First-principles data

WMoS3Se [Cm]
functional: HSE06
calculated widest gap near the Fermi level: 1.333 eV
calculated gap between filled and empty levels: 1.333 eV

HAl5O8 [P63mc], neutral missing O atom (VO) (site 4 of 4), simulation box of 28 atoms
functional: PBE0
calculated widest gap near the Fermi level: 5.859 eV
calculated gap between filled and empty levels: 5.859 eV

ZnGaPS [R3m]
functional: HSE06
calculated widest gap near the Fermi level: 2.798 eV
calculated gap between filled and empty levels: 2.798 eV

hexagonal lanthanum oxide
functional: HSE06@PBE
calculated widest gap near the Fermi level: 5.612 eV
calculated gap between filled and empty levels: 5.612 eV
measured: band gap 6.0 eV

calcite-type gallium borate, neutral Li at an interstitial site (Li_i), simulation box of 40 atoms
functional: r2SCAN
calculated widest gap near the Fermi level: 4.181 eV
calculated gap between filled and empty levels: 0.000 eV

YAlO3 [R-3c]
functional: HSE06@PBE
calculated widest gap near the Fermi level: 6.996 eV
calculated gap between filled and empty levels: 6.996 eV

cesium iodate [R3m], P at the O position (PO), sublattice concentration 1/27
functional: PBE+D3(BJ)
calculated widest gap near the Fermi level: 1.454 eV
calculated gap between filled and empty levels: 0.494 eV
measured: undoped CsIO3 (R3m): band gap 4.2 eV (powder)

3R-tungsten disulfide [R3m]
functional: PBE+D3(BJ)
calculated widest gap near the Fermi level: 0.906 eV
calculated gap between filled and empty levels: 0.906 eV
measured: optical gap 2.07 eV (3R)

BGSe [Pc]
functional: HSE06@PBE
calculated widest gap near the Fermi level: 2.486 eV
calculated gap between filled and empty levels: 2.486 eV
measured: band gap 2.64 eV

HZO [P-4m2], with +2.4% equibiaxial strain applied parallel to (001)
functional: HSE06@PBE
calculated widest gap near the Fermi level: 5.789 eV
calculated gap between filled and empty levels: 5.789 eV

Al6C3N2 [R-3m]
functional: HSE06
remark: doubtful
calculated widest gap near the Fermi level: 0.241 eV

YSc2InN4 [I-4m2]
functional: mBJ
calculated widest gap near the Fermi level: 1.640 eV
calculated gap between filled and empty levels: 1.640 eV

HfSn3S8 [P1], neutral missing S atom (VS) (site 2 of 8), simulation box of 24 atoms
functional: HSE06@PBE
calculated widest gap near the Fermi level: 1.480 eV
calculated gap between filled and empty levels: 1.480 eV

Mo2SSe3 [P3m1], Cr substituting for Mo (next to 6 Se), 12.5% Cr
functional: RPBE
remark: doubtful
calculated widest gap near the Fermi level: 0.766 eV
calculated gap between filled and empty levels: 0.766 eV

boron phosphide, S at the P position (SP) in a sheet, sublattice concentration 1/16
functional: PBEsol
remark: doubtful: the moment doesn't fit the electron count, so bands are partly filled on this k-mesh
calculated widest gap near the Fermi level: 0.891 eV
calculated gap between filled and empty levels: 0.000 eV

InAlO3 [R32], N at the O position (NO) (next to 2 Al and 2 In), N doping level: 16.7%
functional: PBE0@PBE
remark: doubtful
calculated widest gap near the Fermi level: 2.149 eV

Cs2Rb2Cl3Br [Pmm2], neutral Cs vacancy (site 2 of 2), under +0.8% of biaxial strain in the (100) plane ({110} on the underlying tetragonal axes), 32-atom cell
functional: HSE06
calculated widest gap near the Fermi level: 5.496 eV
calculated gap between filled and empty levels: 0.201 eV
net spin moment of the cell: 1 μB
largest spin moment on one atom: 0.113 μB

InGa3O6 [Cm], neutral O vacancy (site 4 of 6), 30-atom cell
functional: HSE06@PBE
calculated widest gap near the Fermi level: 2.640 eV
calculated gap between filled and empty levels: 2.640 eV
measured: (In0.25Ga0.75)2O3 (alloy): band gap 4.55 eV (PLD film)

K6Si2O7 [P21/c], Cl at the O position (ClO) (site 3 of 4), sublattice concentration 1/14
functional: r2SCAN
calculated widest gap near the Fermi level: 3.689 eV
calculated gap between filled and empty levels: 0.000 eV

ilmenite NaBiO3 [R-3]
functional: LAK
calculated widest gap near the Fermi level: 1.440 eV
calculated gap between filled and empty levels: 1.440 eV
measured: band gap 2.62 eV

Sb3GaSe4Te2, sheet
functional: PBE
calculated widest gap near the Fermi level: 0.467 eV
calculated gap between filled and empty levels: 0.467 eV

LaSi2NbO8 [I-4m2], neutral missing O atom (VO) (site 2 of 2), simulation box of 36 atoms
functional: PBE
calculated widest gap near the Fermi level: 1.138 eV
calculated gap between filled and empty levels: 0.787 eV

matlockite-type lanthanum oxychloride, S at the Cl position (SCl), sublattice concentration 1/8
functional: WC
calculated widest gap near the Fermi level: 3.129 eV
calculated gap between filled and empty levels: 0.212 eV

WMo3S6Se2 [Pmm2]
functional: GFN1-xTB (tight binding)
remark: doubtful: it relaxed to a cell whose proportions differ from the given one's by over 8%
calculated widest gap near the Fermi level: 1.182 eV
calculated gap between filled and empty levels: 1.182 eV